Simulation summary

At the HSEsol level, Pb5S2SeTe2 (I4mm) (at 2 GPa) shows a calculated minimum direct energy gap of 0.615 eV.
According to hybrid DFT (HSE06), RbVP2O8 (No. 12) has a calculated minimum direct energy gap of 2.373 eV.
At the hybrid DFT (HSE06) level, scandium(III) sulfide (No. 70) (+2.4% equibiaxial strain in (001)) shows a calculated minimum direct energy gap of 2.045 eV, a hole eff. mass (directional harmonic avg.) of 0.436 m_0, an energy difference ΔE with respect to the unstrained lattice of 9.347 meV per atom and a mean in-plane stress σ∥ (positive = tensile) of 2.819 GPa. Measurements on unstrained Sc2S3 (Fddd) find a band gap of 2.8 eV.
According to HSE06+D3, Te2Se (R3m) (+2.4% biaxial strain in the (0001) plane, other dimensions held) has a calculated minimum direct energy gap of 1.065 eV.
At the hybrid DFT (HSE06) level, Tl2NbO3F (No. 107) shows a calculated minimum direct energy gap of 3.746 eV and a hole eff. mass (directional harmonic avg.) of 0.833 m_0.
According to HSE06+D3(BJ), CH7N7O4 (No. 7) (under biaxial strain of -3% in the (001) plane, other dimensions fixed) (remark: doubtful: the cell isn't fully relaxed) has a calculated minimum direct energy gap of 3.859 eV, a hole eff. mass (directional harmonic avg.) of 4.711 m_0, an energy difference ΔE with respect to the unstrained lattice of 1.922 meV per atom and a mean in-plane stress σ∥ (positive = tensile) of -1.206 GPa.
At the revM11 level, SnTeS4 (No. 2) (+0.5% equibiaxial strain in (100)) shows a calculated minimum direct energy gap of 5.991 eV.
At the hybrid DFT (HSE06) level, rhombohedral double perovskite Ba2BiSbO6 shows a calculated minimum direct energy gap of 3.977 eV and a hole eff. mass (directional harmonic avg.) of 0.683 m_0.
According to GLLB-SC, Sr2ZrTiN4 (P4mm) has a calculated minimum direct energy gap of 2.244 eV.
According to DFT (r2SCAN), gallium niobate (No. 12) (under uniaxial strain of +1.5% in the [100] direction) has a calculated minimum direct energy gap of 4.293 eV.
According to DD-PBE0, SNF3 (No. 62) (at p = 2 GPa) has a calculated minimum direct energy gap of 9.261 eV.
According to DFT-LDA, C6H2Br2N2O (No. 19) (at p = 4 GPa) has a calculated minimum direct energy gap of 1.618 eV.
According to hybrid DFT (HSE06), cotunnite hafnium oxide has a calculated minimum direct energy gap of 4.931 eV. Measurements on HfO2 (monoclinic, P21/c) find a smallest direct gap of 5.61 eV (powder, 300 K, diffuse reflectance).
According to PBEsol+D3(BJ), C6H4N2O (No. 14) (at p = 2 GPa) has a calculated minimum direct energy gap of 2.472 eV.
At the rSCAN level, hexagonal lithium peroxide (No. 194) (P63/mmc before relaxation) shows a calculated minimum direct energy gap of 2.726 eV. Experimentally, LiO (P63/mmc) has an optical gap of 3.0 eV (powder, 295 K, UV/Vis diffuse reflectance).
According to DFT (r2SCAN), SnSi5N8 (No. 6) (+6.75% shear, axes [010] and [001]) has a calculated minimum direct energy gap of 3.711 eV.
According to hybrid DFT (HSE06), Tl5Br4I (No. 12) (-1.5% equibiaxial strain in (001)) has a calculated minimum direct energy gap of 2.791 eV.
According to hybrid DFT (HSE06), SnPb5O8 (No. 2) has a calculated minimum direct energy gap of 3.719 eV and a median optical transition energy E_med of 6.530 eV.
At the M06-SX level, La2P4O8BrCl (No. 139) shows a calculated minimum direct energy gap of 1.389 eV.
At the HSE06@PBE level, a sheet of AlSe (-2% biaxial strain in its plane) shows a calculated minimum direct energy gap of 3.475 eV.
At the hybrid DFT (HSE06) level, HfZrMo4O16 (No. 5) (-1% equibiaxial strain in (001)) shows a calculated minimum direct energy gap of 4.415 eV and a median optical transition energy E_med of 8.341 eV.
At the WC level, SiSn (F-43m) shows a calculated minimum direct energy gap of 0.512 eV.
At the hybrid DFT (HSE06) level, Rb2SBr4 (No. 139) shows a calculated minimum direct energy gap of 3.184 eV, a Hill shear modulus of 5.17 GPa, an isotropic Young's modulus in the Voigt–Reuss–Hill (VRH) scheme of 13.04 GPa, an elastic stiffness c11 of 16.55 GPa, an elastic stiffness c12 of 4.59 GPa and an elastic stiffness c13 of 5.64 GPa.
According to DFT (r2SCAN), hexagonal SrNiO3 (P63/mmc) (at 6 GPa) has a calculated minimum direct energy gap of 1.738 eV.